Calculated properties

Calculations on rhombohedral BFO (space group R3c) ((0001)-plane biaxial strain: +0.75%) with PBE+U yield a net spin moment of 0.00 Bohr magnetons per atom. Experiment gives BiFeO3 (perovskite) a saturation moment per atom of 0.01 μB (in a saturating field, 5 K, weak ferromagnetism of canted antiferromagnet, epitaxial film, SQUID magnetometry).
Calculations on Co3Au (space group Pm-3m) (uniaxial ε_[111] = +4.5%, ε⊥ = 0) with PET-OMat-S (machine-learned potential) yield a strain energy per atom of 23.78 meV/atom and a uniaxial stress (+ tensile, − compressive) of 12.59 GPa.
With EAM (force field), we obtain for FePtNi6 (space group P4/mmm) (remark: without LO-TO splitting) a top zone-centre optical mode of 308 1/cm.
With PET-OMat-S (machine-learned potential), we obtain for FeCo2Pd (space group P4/mmm) a Hill-averaged shear modulus GH of 76.87 GPa, a Young's modulus (Voigt–Reuss–Hill average) of 200.3 GPa, a C11 of 234.1 GPa, a C12 of 157.1 GPa, a C13 of 134.3 GPa and a C33 of 211.7 GPa.
With PBE, we obtain for AuCuSn2 (space group P-31m) a cell volume per atom of 22.1 Å³/atom.
With PET-OMat-S (machine-learned potential), we obtain for NbWV2O8 (space group P2/m) (-1% uniaxial deformation along [100]) (remark: doubtful: it relaxed to a cell whose proportions differ from the given one's by over 8%) a cell volume per atom of 11.5 Å³/atom.
With PBE+U, we obtain for BaCuV2F11 (space group I4/m) a unit-cell parameter a of 8.088 Å and a lattice parameter c of 11.22 Å.
Calculations on barium sulphide (space group P63/mmc) (+0.8% uniaxial deformation along [1-100]) with PBE yield a cell volume per atom of 33.4 Å³/atom. As measured, unstrained BaS (Fm-3m) has a volume of 32.58 Å³/atom (diffraction).
With WC, we obtain for Hf2Au (space group I4/mmm) (+4.5% biaxial strain in the (001) plane) a cell volume per atom of 20.5 Å³/atom. Experimentally, unstrained Hf2Au (I4/mmm) has a volume of 20.19 Å³/atom (diffraction).
Calculations on PtPdSi2 (space group Pmn21) (-1.5% uniaxial strain along [010]) with PBEsol yield a cell volume per atom of 14.6 Å³/atom.
With optB88-vdW, we obtain for KHgCl3 (space group Pm-3m) a lowest optical phonon frequency at Γ (imaginary shown as negative) of -34.07 1/cm.
With PBEsol, we obtain for BaSnS3 (space group P63/mmc) (remark: doubtful: the gap is so narrow that the bands may be inverted) a CBM effective mass of 0.43 m₀.
Calculations on LaNbSe4 (space group I41/a) with PBE yield a unit-cell parameter a of 6.746 Å, a lattice parameter c of 15.25 Å, a volumetric mass density of 5.240 g/cm3, an average nearest-neighbor distance ⟨dNN⟩ of 2.540 Å, a shortest Nb–neighbor distance in the first coordination shell of 2.426 Å and a longest Nb bond length in the first coordination shell of 2.426 Å.
Calculations on Sr2HfTiO6 (space group Fm-3m) ((001)-plane biaxial strain: +2%) with PBEsol yield a volumetric mass density of 6.279 g/cm3, an average nearest-neighbor distance ⟨dNN⟩ of 2.145 Å, a shortest Sr–neighbor distance in the first coordination shell of 2.842 Å, a longest Sr bond length in the first coordination shell of 2.883 Å and a (001) out-of-plane strain of -0.962 %.
Calculations on Pb2TiTaO6 (space group P4/mmm) (+1.6% uniaxial deformation along [110]) with PBEsol yield a cell volume per atom of 12.7 Å³/atom.
Calculations on In2TaVO8 (space group Amm2) (+1.2% uniaxial deformation along [010]) with PBE yield a theoretical minimum direct energy gap of 3.256 eV.